Computed values

Q: What does r²SCAN+D4 give for H2 O3 V1 [C2/c]?
A: The computed lowest direct bandgap is 1.25 eV.

Task: estimate the HSE06 result for H2 I1 Li1 S1 [Pmma].
Answer: computed lowest direct bandgap 4.97 eV

Task: estimate the HSE06 result for Ag1 Cl5 Pd1 Rb2 [P4/mmm].
Answer: computed lowest direct bandgap 2.13 eV

Q: What does HSE06 give for Ca5 H1 Sb3 [P6_3/mcm] (spin-restricted)?
A: The computed lowest direct bandgap is 0.49 eV and the mass density is 3.90 g/cm3.

Task: estimate the HSE06 result for NbSCl3 [P2/c].
Answer: computed lowest direct bandgap 2.07 eV

Task: estimate the r2SCAN result for KAg2PS4 [I-42m].
Answer: computed lowest direct bandgap 2.05 eV

Task: estimate the HSE06 result for Br3 Cl2 Li3 O4 [P2].
Answer: computed lowest direct bandgap 2.80 eV

Task: estimate the HSE06 result for Ag1 As1 Li2 [Cmcm].
Answer: computed lowest direct bandgap 0.65 eV

Task: estimate the HSE06 result for Ba1 Ga1 H5 [P2_1].
Answer: computed lowest direct bandgap 2.99 eV

Task: estimate the HSE06 result for Pt2HfO6 [P-31m].
Answer: computed lowest direct bandgap 3.41 eV

Task: estimate the HSE06 result for Bi1 F1 O1 [Pbcm].
Answer: computed lowest direct bandgap 4.41 eV
Experiment gives Bi1 F1 O1 (P4/nmm) a band gap of 3.93 eV (powder, diffuse reflectance).

Task: estimate the HSE06 result for Na3HTe [Pm-3m].
Answer: computed lowest direct bandgap 3.74 eV

Task: estimate the HSE06 result for PbGe3Te4 [R3m].
Answer: computed lowest direct bandgap 1.11 eV

Q: What does HSE06 give for H6 Ir1 K1 Sr1 [F-43m]?
A: The computed lowest direct bandgap is 4.59 eV.

Q: What does HSE06 give for B1 Ba1 Br1 H4 [R3m]?
A: The computed lowest direct bandgap is 6.35 eV.

Task: estimate the HSE06 result for As1 K1 O2 [Pbcm].
Answer: computed lowest direct bandgap 5.15 eV

Task: estimate the HSE06 result for Li2CaGeO4 [I-42m].
Answer: computed lowest direct bandgap 6.29 eV

Q: What does r2SCAN give for Cu1 I1 K4 O2 [Ama2]?
A: The computed lowest direct bandgap is 0.93 eV.

Q: What does HSE06 give for NaSeCN [R3m]?
A: The computed lowest direct bandgap is 4.41 eV.

Q: What does HSE06 give for As1 Ge1 K1 [R3m]?
A: The computed lowest direct bandgap is 1.08 eV.

Task: estimate the HSE06 result for B2 Ba1 S4 [I422].
Answer: computed lowest direct bandgap 3.68 eV

Task: estimate the HSE06 result for RbAuCl3 [C2/m].
Answer: computed lowest direct bandgap 0.96 eV

Task: estimate the HSE06 result for Ni1 P4 Si3 [P-43m].
Answer: computed lowest direct bandgap 1.26 eV

Q: What does r2SCAN give for As2 Ba2 O1 Zn2 [P-6m2]?
A: The computed lowest direct bandgap is 0.70 eV.